Calculated properties

r²SCAN predicts that Ag2AsIrO6 (space group #12) has an E_f of -0.75 eV atom⁻¹.
r²SCAN predicts that cubic inverse perovskite Ca3GeO (non-spin-polarized) has an E_f of -1.74 eV atom⁻¹.
HSE06 gives cesium scandium aluminum sulfide (Cs2ScAlS4) (space group #5) an E_f of -1.64 eV atom⁻¹.
PBE gives LaBeSi (space group P-6m2) an E_f of -0.55 eV atom⁻¹.
r2SCAN+rVV10 predicts that zinc thallium arsenide (ZnTlAs) (space group #194) has an E_f of -0.13 eV atom⁻¹.
r²SCAN predicts that potassium beryllium hydride (K2Be5H12) (space group #81) has an E_f of -0.15 eV atom⁻¹.
HSE06 predicts that Ag3F2 (space group R-3) has an E_f of -0.84 eV atom⁻¹.
HSE06+D3 predicts that NaSbSeTe (space group #6) has an E_f of -0.62 eV atom⁻¹.
PBEsol gives t-lanthanum orthoniobate an E_f of -3.20 eV atom⁻¹.
r2SCAN+rVV10 predicts that CsO6SbTe (space group #74) has an E_f of -1.60 eV atom⁻¹.
r2SCANh predicts that lead titanium oxide (PbTi2O6) (space group #162) has an E_f of -2.54 eV atom⁻¹.
r²SCAN gives AgClCr2Se3 (space group #46) an E_f of -0.81 eV atom⁻¹.
r2SCAN+rVV10 gives Cd2GeS4 (space group #227) an E_f of -0.51 eV atom⁻¹.
r2SCAN+rVV10 gives ordered PtGe0.5Si0.5Te (space group #2) an E_f of -0.53 eV atom⁻¹.
PBE predicts that rubidium lithium yttrium hydride (Rb2LiYH6) (space group #225) has an E_f of -0.26 eV atom⁻¹.
optB86b-vdW gives thallium silver selenide (TlAgSe) (space group #11) an E_f of -0.18 eV atom⁻¹. In the lab, TlAgSe (Pnma) shows a formation enthalpy of -74.3 kJ/mol, or -0.2567 eV/atom (298 K, EMF).
HSE06 predicts that zinc beryllium oxide (ZnBe4O5) (space group #4) has an E_f of -2.56 eV atom⁻¹.
r2SCAN+rVV10 gives tantalum rhenium oxide (TaReO6) (space group #12) an E_f of -2.23 eV atom⁻¹.
r²SCAN gives EuCo2As2 (space group I4/mmm) an E_f of -0.66 eV atom⁻¹.
r²SCAN predicts that the Sc-Zr-Nb-Al compound ScZr4NbAl2 (space group #139) has an E_f of -0.26 eV atom⁻¹.
r²SCAN predicts that As2Co3GeK (space group #69) has an E_f of -0.16 eV atom⁻¹.
r²SCAN predicts that lanthanum copper silver antimonide (La2CuAgSb4) (space group #115) has an E_f of -0.82 eV atom⁻¹.
r2SCANh predicts that cobaltous sulfide (CoS) (space group #216) has an E_f of -0.73 eV atom⁻¹. Experiment gives CoS (β, P63/mmc) a formation enthalpy of -19.8 kcal/mol, or -0.429 eV/atom (298 K).
PBE0 predicts that C2LuO6Tl (space group #11) has an E_f of -1.98 eV atom⁻¹.